DFT results

Q: What does PBEsol give for neutral H in an interstitial position (H_i) in Ga2Pt3Sr [P6/mmm, no. 191] (36-atom simulation cell, with respect to the elemental phases)?
A: The E_form is 0.15 eV.

Task: estimate the PBEsol result for Au2YbSi2 [I4/mmm, no. 139] (remark: doubtful).
Answer: DOS near EF (about ±0.2 eV) 1.030 states/eV per atom

Task: estimate the r2SCAN result for In3Sc5N8 [Pmmm, no. 47].
Answer: a 3.225 Å, length of lattice vector b 6.430 Å and lattice parameter c 9.163 Å

Q: What does CHGNet 0.3.0 (machine-learned potential) give for BiCuS2 [R-3m, no. 166]?
A: The average volume per atom is 26.9 Å3/atom.
In the lab, BiCuS2 (Pnma) shows a volume of 21.85 Å³/atom (diffraction).